Calculated properties

Formula; Space group; Case; Theory; Calculated band gap [eV]; experiment
(11-20) BaCuP surface; P63/mmc; 8.5 Å thin film; PW91; 0.52; -
CdTl2In2As4Se; R3m; -; r²SCAN; 0.00; -
Rb2Sn2Cl5Br; Cmmm; -; SCAN; 0.87; -
Hf4TiSnSi2O16; P-4m2; -; PBE; 3.55; -
AlIn2Ga9Se12; P31m; -; PBE0@PBE; 2.27; -
hafnium zirconate; I41/a; -; HSE06@PBE; 6.26; -
Pb2SeSO6; Pm; -; PBEsol; 2.89; -
Sn4S5Te3; R3m; -; HSE06; 0.00; -
ScGa2Al3N6; C2/m; (010) surface, 13.4 Å film; r²SCAN; 0.84; -
(11-20) CaCd2P2 surface; P-3m1; 6.5 Å thin film; r²SCAN; 0.79; bulk CaCd2P2 (P-3m1): band gap 1.58 eV (powder, photoluminescence)
CdZn; P-6m2; -; PW91; 0.00; -
diantimony trisulfide; C2/m; freestanding sheet, 2-layer-thick film; HSE06@PBE; 1.67; bulk Sb2S3 (Pnma): band gap 1.62 eV